Calculated properties

Calculations on tetragonal NbZrO₄ [P-4m2, tetragonal] (+2.4% biaxial strain parallel to (001)) with PBEsol yield an out-of-plane strain normal to (001) of -1.109 %.
With r2SCAN, we obtain for trigonal ordered Ge₀.₂₅Si₀.₇₅ [P3m1, trigonal] (+2% biaxial strain parallel to (10-10)) a cell volume per atom of 21.5 A^3/atom.
Calculations on monoclinic ordered Ge₀.₆Sn₀.₄Te [C2/m, monoclinic] with HSE06@PBE yield a computed lowest direct band-gap energy E_dir of 0.341 eV.
Calculations on MnFeC2O6 [R-3] with PET-OMat-S (machine-learned potential) yield a compression modulus of 101 GPa.
Calculations on cubic PtCu [Pm-3m, cubic] (at 12 GPa) with PW91 yield a computed E_g of 0.00 eV.
Calculations on Cs2In2Br3Cl3 [Fmm2] with HSE06@PBE yield a computed lowest direct band-gap energy E_dir of 2.151 eV.
Calculations on cubic BaSrTiNbO₆ [F-43m, cubic] with SevenNet-l3i5 (machine-learned potential) yield a Voigt–Reuss–Hill shear modulus of 80.24 GPa, an aggregate Young's modulus Y (VRH) of 205.9 GPa, a VRH Poisson's ratio of 0.283, a v_L (polycrystal) of 6.797 km/s, a transverse acoustic velocity v_T in polycrystalline form of 3.740 km/s and a Debye temperature from elastic wave velocities of 523.0 K.
With rev-vdW-DF2, we obtain for orthorhombic TaWN₂ [Pmm2, orthorhombic] (+3% biaxial strain parallel to (100)) a near-Fermi-level density of states (DOS, window half-width ≈ 0.2 eV) of 0.418 states/eV per atom, a mean magnitude of the group velocity on the Fermi surface of 4.720 10⁵ m/s, an E(ε) − E(0) of 40.50 meV atom⁻¹ and an average in-plane stress (tensile positive) of 19.30 GPa.
Calculations on TaCo2Sn [Fm-3m] with PBEsol yield a lowest ω_opt(Γ) (< 0 if imaginary) of 116.0 cm⁻¹.
Calculations on Sc3Al2N5 [R-3m] with PBE (remark: doubtful: it includes the strain energy of another functional's geometry) yield an E_f of -1.63 eV per atom.
With PBE+U, we obtain for monoclinic NaCdFe₂F₉ [C2/c, monoclinic] a largest single-site spin moment (m_max) of 4.420 μB.
With PET-OMat-S (machine-learned potential), we obtain for TaNb2P3 [P2/m] a Voigt–Reuss–Hill shear modulus of 66.12 GPa, an aggregate Young's modulus Y (VRH) of 174.8 GPa, a VRH Poisson's ratio of 0.322, a v_L (polycrystal) of 5.712 km/s, a transverse acoustic velocity v_T in polycrystalline form of 2.930 km/s and a Debye temperature from elastic wave velocities of 383.6 K.
Calculations on monoclinic ordered Mg₀.₂₅Zn₀.₇₅O [Pm, monoclinic] (at 2 GPa) with PBE yield a directionally averaged hole effective mass (harmonic mean) of 0.652 mₑ.
Calculations on orthorhombic lead hafnate [Amm2, orthorhombic] with HSE06@PBE yield a computed E_g of 3.66 eV. As measured, PbHfO3 (perovskite, Pbam) has a band gap of 3.4 eV (optical measurement).
Calculations on trigonal Nb₅MoC₃N₃ [P3m1, trigonal] ((0001) biaxial strain, ε_∥ = +1.5%, ε_⊥ = 0) with PBE yield a near-Fermi-level density of states (DOS, window half-width ≈ 0.4 eV) of 0.470 states/eV per atom, an E(ε) − E(0) of 10.49 meV atom⁻¹ and an average in-plane stress (tensile positive) of 10.19 GPa.
With MACE-MPA-0+D3(BJ) (machine-learned potential), we obtain for ScInO3 [R3c] (at 12 GPa) a cell volume per atom of 11.6 A^3/atom.
Calculations on In2SeS [P3m1] (at 1.5 GPa) with PBE+D3(BJ) yield a unit cell dimension a of 3.917 Å, a lattice parameter c of 15.93 Å, a mass density of 5.344 g/cm3, a mean nearest-neighbor separation of 2.582 Å, a shortest S–X distance (X in the first shell) of 2.534 Å and a longest center-to-vertex distance in the S coordination polyhedron of 2.535 Å.
Calculations on tetragonal Ca₂AgInO₄ [P4/mmm, tetragonal] with PBE yield a mass density of 4.356 g/cm3, a mean nearest-neighbor separation of 2.176 Å, a unit cell dimension a of 4.052 Å, a lattice parameter c of 8.518 Å and a Ca-site bond length averaged over the 8 nearest neighbours of 2.774 Å.
With PBE, we obtain for monoclinic yttrium tantalate [P2₁, monoclinic] (+2.4% biaxial strain parallel to (001)) a conduction-band effective mass of 1.43 mₑ.
Calculations on hexagonal rubidium graphite [P6/mmm, hexagonal] (+1.5% biaxial strain parallel to (0001)) with r²SCAN+D3(BJ) yield a near-Fermi-level density of states (DOS, window half-width ≈ 0.2 eV) of 0.237 states/eV per atom.
Calculations on PbCdTe2 [R3m] with PET-OMat-S (machine-learned potential) yield an E_f of -0.34 eV per atom.
With MACE-MPA-0 (machine-learned potential), we obtain for tetragonal Ba₂TiSnO₆ [P4/mmm, tetragonal] a cell volume per atom of 13.8 A^3/atom.
Calculations on CsCl-type LaHg [Pm-3m, cubic] with r2SCAN yield an E_f of -0.58 eV per atom.
Calculations on ferroelectric LiTaO3 [R3c] (-0.75% uniaxial strain along [11-20]) with r2SCAN yield a cell volume per atom of 10.5 A^3/atom. Measurements on unstrained LiTaO3 (R3c) find a volume of 10.56 Å³/atom (diffraction).
With PBEsol, we obtain for tetragonal strontium zirconate [P4mm, tetragonal] a lowest ω_opt(Γ) (< 0 if imaginary) of 62.28 cm⁻¹, a mean electronic dielectric constant ε_∞ of 4.560, a mean long-wavelength refractive index of 2.135 and a linear birefringence (e-ray index minus o-ray index) of -0.019.
With PBEsol, we obtain for tetragonal PbZrO₂Se [P4/mmm, tetragonal] (at 15 GPa) (remark: doubtful: the cell may not be fully relaxed) a conduction-band effective mass of 0.11 mₑ.
Calculations on monoclinic lithium iron(III) oxide [C2/m, monoclinic] with PBEsol yield a mass density of 4.641 g/cm3, a mean nearest-neighbor separation of 1.936 Å, a unit cell dimension a of 5.269 Å, a cell parameter along the b axis of 2.731 Å, a lattice parameter c of 5.143 Å and an angle β between the conventional lattice vectors a and c of 113.6 °. When LiFeO2 (cubic, Fm-3m) is measured, the density is 4.368 g/cm³ (single crystal).
Calculations on triclinic silica [P1, triclinic] with MACE-MPA-0 (machine-learned potential) yield an E_f of -2.94 eV per atom. Experimentally, SiO2 (phase not stated) has a formation enthalpy of -3.147 eV/atom (298.15 K, solid).
Calculations on monoclinic PdNi₃Ag₂Sn₂ [Pm, monoclinic] (+1.5% biaxial strain parallel to (010)) with revTPSS yield a computed E_g of 0.00 eV.
With MACE-MPA-0 (machine-learned potential), we obtain for orthorhombic Co₄HfTiGe₄ [Cmmm, orthorhombic] a lowest ω_opt(Γ) (< 0 if imaginary) of 53.71 cm⁻¹.
Calculations on laffittite (AgHgAsS₃) ((001) biaxial strain, ε_∥ = -4.5%, ε_⊥ = 0) with r2SCAN yield a computed E_g of 1.38 eV. Experiment gives unstrained AgHgAsS3 (Cc) a band gap of 1.9 eV (powder).
Calculations on BaLaGaO4 [I4mm] (-1.5% uniaxial strain along [001]) with PBE yield a lowest ω_opt(Γ) (< 0 if imaginary) of 53.51 cm⁻¹, a mean electronic dielectric constant ε_∞ of 4.795, a mean long-wavelength refractive index of 2.190 and a linear birefringence (e-ray index minus o-ray index) of 0.079.